wurtzite CdSe [P63mc], neutral Cd vacancy, 36-atom cell, Cd-rich
functional: PBE+D3
remark: doubtful: it includes the strain energy of another functional's geometry
formation enthalpy: 3.24 eV

CoCu (10-10) [P-3m1], film thickness 6.5 Å
functional: DFT (PBE)
WF: 4.67 eV

CsRb3Au4 [P4/mmm], substitutional Cd impurity at the Au site, 12.5% Cd substitution
functional: DFT-LDA
lattice parameter a: 5.809 Å
c: 7.517 Å
avg. dopant–NN distance (14 neighbors): 3.732 Å
ΔV_atom/V_atom: 3.094 %

NiPS3 [C2/m], neutral S monovacancy (site 1 of 2), relative to the pure elements, supercell of 30 atoms
functional: PET-OMat-S (machine-learned potential)
remark: doubtful: it includes the strain energy of another functional's geometry
formation enthalpy: 0.52 eV

rock-salt ZrN (001) [Fm-3m], film thickness 6.8 Å
functional: DFT (PBE)
remark: doubtful: it includes the strain energy of another functional's geometry
surface energy γ: 1.34 J/m2

1T-HfSe2 [P-3m1]
functional: HSE06@PBE
calculated band gap: 1.02 eV
observed: band gap = 1.1 eV

rock-salt CaSe [Fm-3m], (001) surface, 14.7 Å film
functional: DFT (PBE)
electron affinity χ: 2.61 eV
observed: CaSe (Fm-3m): electron affinity = 2.32 eV (temperature dependence of conductivity and thermionic emission)

Ta2NbSi6 [C222], neutral Nb on the Ta site, relative to the pure elements, supercell of 36 atoms
functional: DFT (PBE)
formation enthalpy: -0.26 eV

MnP-type WP (100), film thickness 8.5 Å
functional: DFT (PBE)
WF: 4.94 eV

In2Al2PAs3 (010) [Cm], film thickness 8.2 Å
functional: PBEsol+D3
remark: doubtful: it includes the strain energy of another functional's geometry
surface energy γ: 0.82 J/m2

TiMoN (110) [I4_1md], film thickness 4.4 Å
functional: r2SCAN meta-GGA
surface energy γ: 2.86 J/m2

pyrite-type OsSe2 (001), film thickness 8.9 Å
functional: r2SCAN meta-GGA
electron affinity χ: 4.51 eV